First-principles data

1. KLaNb2Se6 (P4/mmm): SevenNet-l3i5 (machine-learned potential) (remark: without LO-TO splitting) highest zone-center phonon 247 cm⁻¹
2. BN (Fmm2), -2.4% biaxial strain in the (010) plane: DFT (LDA) (remark: without LO-TO splitting) highest zone-center phonon 1559 cm⁻¹; vs lab value: unstrained BN (hexagonal, AA' stacking, P63/mmc): highest zone-centre phonon 1366 cm⁻¹ (Raman spectroscopy)
3. YPt2CdP (No. 129): PET-MAD-S 1.6 (machine-learned potential) (remark: doubtful: it relaxed to a cell whose proportions differ from the given one's by over 8%; without LO-TO splitting) highest zone-center phonon 299 cm⁻¹
4. Cs4MnAs2Cl12 (No. 166): DFT-PBEsol (remark: without LO-TO splitting) highest zone-center phonon 321 cm⁻¹
5. Li2HgSn (No. 216): DFT-PBEsol (remark: without LO-TO splitting) highest zone-center phonon 287 cm⁻¹
6. pyrite-type NiAs2: DFT-PBE (remark: without LO-TO splitting) highest zone-center phonon 261 cm⁻¹
7. NaTiAs (No. 129): DFT (r2SCAN) (remark: without LO-TO splitting) highest zone-center phonon 301 cm⁻¹
8. Li3In (Pm-3m): SevenNet-0 (machine-learned potential) (remark: without LO-TO splitting) highest zone-center phonon 320 cm⁻¹
9. NbRh3 (Pm-3m): DFT-PBEsol (remark: without LO-TO splitting) highest zone-center phonon 221 cm⁻¹
10. TaMoCo2 (No. 65), +1.2% shear strain between [001] and [100]: PET-OMat-S (machine-learned potential) (remark: without LO-TO splitting) highest zone-center phonon 242 cm⁻¹
11. Ag2SnF6 (No. 162): DFT-PBE (remark: without LO-TO splitting) highest zone-center phonon 510 cm⁻¹
12. ScMg2Se3F (No. 187), -1.5% biaxial strain in the (0001) plane: DFT-PBEsol (remark: without LO-TO splitting) highest zone-center phonon 355 cm⁻¹
13. InAsS2 (No. 187): DFT-PBE (remark: without LO-TO splitting) highest zone-center phonon 301 cm⁻¹
14. Lu2Ge2O5 (P-3m1): rVV10 (remark: without LO-TO splitting) highest zone-center phonon 473 cm⁻¹
15. Eu2ZnAl3 (No. 166): MACE-MPA-0 (machine-learned potential) (remark: without LO-TO splitting) highest zone-center phonon 265 cm⁻¹
16. PtIr2NiSi4 (No. 6): MACE-MPA-0 (machine-learned potential) (remark: without LO-TO splitting) highest zone-center phonon 422 cm⁻¹